Calculated properties

orthorhombic HfNbTi2Si4 (Pmmm) | GGA-PBEsol | electronic DOS in a window of about ±0.2 eV centered on the Fermi energy: 0.569 states/eV per atom
rhombohedral Zr2TaNb2N5 (R3m) | PET-MAD-S 1.6 (machine-learned potential) | bulk elastic modulus: 232 GPa
tetragonal MgAl2ZrO6 (P4/mmm) | SCAN | CBM effective mass: 0.71 m0
2H-AlCuO2 (P63/mmc), at 3 GPa | LAK | V/N: 10.0 Å3/atom [experiment: AlCuO2 (P63/mmc) at ambient pressure: volume = 9.99 Å³/atom (diffraction)]
trigonal YbMn2Sb2 (P-3m1), -3% biaxial (0001) strain at constant perpendicular cell length | r2SCAN+rVV10 (remark: 4f moments left out) | net spin moment: 0.00 Bohr magnetons per atom
HfZrS4, sheet, +1.5% biaxial strain in its plane | SevenNet-l3i5 (machine-learned potential) | elastic strain energy: 4.815 meV/atom | mean in-plane stress (σxx + σyy)/2 (negative in compression): 1.283 N/m
hexagonal-diamond germanium (P6_3/mmc), -1% uniaxial deformation along [11-20] | GGA-PBEsol | V/N: 22.8 Å3/atom [experiment: unstrained Ge (Fd-3m): volume = 22.64 Å³/atom (298 K, diffraction)]
CoAu2Cu3 (P2/m), +1% biaxial strain in the (001) plane | PET-OMat-S (machine-learned potential) | V/N: 14.0 Å3/atom